DFT results

At the optB88-vdW level, Hf1 Rh3 [Pm-3m, No. 221] shows a volume of 15.3 Å³ per atom. Experimentally, it has a volume of 14.96 Å³/atom (diffraction).
According to AM05, Li2CdGeS4 [Pmn21] has a lattice constant a of 7.739 Å, a lattice constant b of 6.880 Å and a lattice constant c of 6.398 Å. As measured, it has a = 7.737, b = 6.85, c = 6.369 Å (single crystal, 295 K, single-crystal X-ray diffraction, on the paper's own axes).
At the r2SCAN+rVV10 level, Cs2 Ge3 S8 Zn1 [P2_1/c, No. 14] (remark: it relaxed far from the starting structure) shows an energy of formation of -0.86 eV per atom.
According to HSE06+D3, O3 Pb2 [P2_1/c, No. 14] has a volume of 15.0 Å³ per atom. In experiments on it, the volume is 15.28 Å³/atom (diffraction).
According to r2SCAN+D4, wüstite (FeO) has a volume of 9.9 Å³ per atom. In the lab, it shows a volume of 10.12 Å³/atom (298 K, diffraction).
At the HSE06 level, CsCl-type CsAu shows a lattice constant a of 4.382 Å. Measurements on it find a = 4.263 Å (CsCl type).
According to PET-OMATPES (a learned potential that was trained on r2SCAN), at its own relaxed structure and not DFT's, K2 O4 W1 [C2/m, No. 12] has an energy of formation of -2.35 eV per atom. Experimentally, K2 O4 W1 (C2/m) has a formation enthalpy of -1510.3 kJ/mol.
According to optB88-vdW, hexagonal La2O2S has an energy of formation of -3.41 eV per atom. In experiments on it, the formation enthalpy is -1724 kJ/mol (powder, average of compiled experimental values).